First-principles data

We ran PBE on LiZnBiS4 (space group I-4) (at 0.5 GPa) and found that its volume is 24.6 Å3/atom.
When Ru₁₁Rh (space group Pmm2, no. 25) is calculated with PBE, the volume is 13.8 Å3/atom.
We ran PBE on LaPdInO₄ (space group I4mm, no. 107) and found that its volume is 13.9 Å3/atom.
We ran PET-OMAD-S (machine-learned potential) on MoRu₃ (space group P3m1, no. 156) (+1% uniaxial strain along [0001]) and found that its volume is 13.9 Å3/atom.
We ran PBEsol on low cristobalite (silica) (remark: doubtful) and found that its volume is 14.9 Å3/atom. Experimentally, SiO2 (P41212) has a volume of 14.36 Å³/atom (301 K, diffraction).
We ran PBEsol on zinc-blende GaSb (space group F-43m) and found that its volume is 28.5 Å3/atom.
When Al₂InBi₃ (space group P6/mmm, no. 191) is calculated with PBEsol, the volume is 26.7 Å3/atom.
We ran PET-MAD-S 1.6 (machine-learned potential) on Pb₆S₅Se (space group P-6m2, no. 187) and found that its volume is 33.0 Å3/atom.
We ran AM05 on Pt2GeSi (space group P21/m) (+0.5% biaxial strain in the (001) plane) and found that its volume is 15.6 Å3/atom.
We ran PET-MAD-S 1.6 (machine-learned potential) on Cs₃RbPt₂Cl₁₂ (space group P-4m2, no. 115) and found that its volume is 30.0 Å3/atom.
We ran optB88-vdW on diamond-cubic Ge (space group Fd-3m) and found that its volume is 24.4 Å3/atom. In experiments on it, the volume is 22.63 Å³/atom (298 K, diffraction).
We ran PET-OMat-S (machine-learned potential) on HfZr2Nb2N5 (space group Immm) (+2% biaxial strain in the (001) plane) and found that its volume is 11.9 Å3/atom.